Calculations on GeNaSb [No. 186] (ε_biax = -1% in the (0001) plane) with r2SCAN+SOC yield an atomic volume of 27 Å³ per atom.
Calculations on ZrRhBi [F-43m] (+1% biaxial strain in the (001) plane) with r2SCAN yield an atomic volume of 22 Å³ per atom.
Calculations on Hf2SnN [R3m] with HSE12s yield an atomic volume of 17 Å³ per atom.
Calculations on chalcopyrite AgGaSe2 [I-42d] with HSE06 yield an atomic volume of 25 Å³ per atom. Experimentally, it has a volume of 24.26 Å³/atom (diffraction).
Calculations on CuGe2MnY [No. 119] (+1.5% [110] uniaxial strain) with LDA yield an atomic volume of 16 Å³ per atom.
With HSE06, we obtain for K2O4RbRe [No. 82] (ε_biax = +1.6% in the (001) plane) an atomic volume of 20 Å³ per atom.
Calculations on Ir4N [No. 221] with r2SCAN yield an atomic volume of 13 Å³ per atom.
With HSE06, we obtain for AlEr2Ni2 [No. 71] an atomic volume of 18 Å³ per atom.
With HSE06, we obtain for HfPSe [Immm] an atomic volume of 19 Å³ per atom.
Calculations on Ta2Ge [I4/mcm] with r2SCAN+rVV10 yield an atomic volume of 17 Å³ per atom.
With SCAN, we obtain for vacancy-ordered double perovskite cesium hexabromotitanate an atomic volume of 34 Å³ per atom.
With EAM (force field), we obtain for CuFe2Pd4Pt [No. 65] (under 4 GPa) an atomic volume of 13 Å³ per atom.
With HSE12s+SOC, we obtain for Pd5Ta [No. 65] (ε_biax = +0.8% in the (010) plane) an atomic volume of 15 Å³ per atom.
Calculations on Ba2SrNa [P4mm] with PBEsol yield an atomic volume of 53 Å³ per atom.
Calculations on CMo2 [No. 164] with HSE06 yield an atomic volume of 12 Å³ per atom.
With r2SCAN, we obtain for In2PSb [R3m] an atomic volume of 30 Å³ per atom.
With r2SCAN, we obtain for AgBr6LiSn2 [No. 146] an atomic volume of 32 Å³ per atom.
Calculations on ordered Zn0.75Hg0.25S0.25Se0.25Te0.5 [No. 8] with r2SCAN yield an atomic volume of 26 Å³ per atom.
With PET-OMat-S (machine-learned potential), we obtain for CaCo2P2 [I4/mmm] an atomic volume of 14 Å³ per atom.
With rVV10, we obtain for NbS3Te3Zr2 [No. 8] an atomic volume of 26 Å³ per atom.
With PBEsol, we obtain for SrAs3 [C2/m] an atomic volume of 24 Å³ per atom.
With PBEsol, we obtain for Ta2V3Nb [R-3m] an atomic volume of 15 Å³ per atom.
Calculations on cobalt digermanide [No. 140] with LDA yield an atomic volume of 13 Å³ per atom.
With r2SCAN+SOC, we obtain for ordered Sr0.75Ca0.25AuP [No. 12] an atomic volume of 22 Å³ per atom.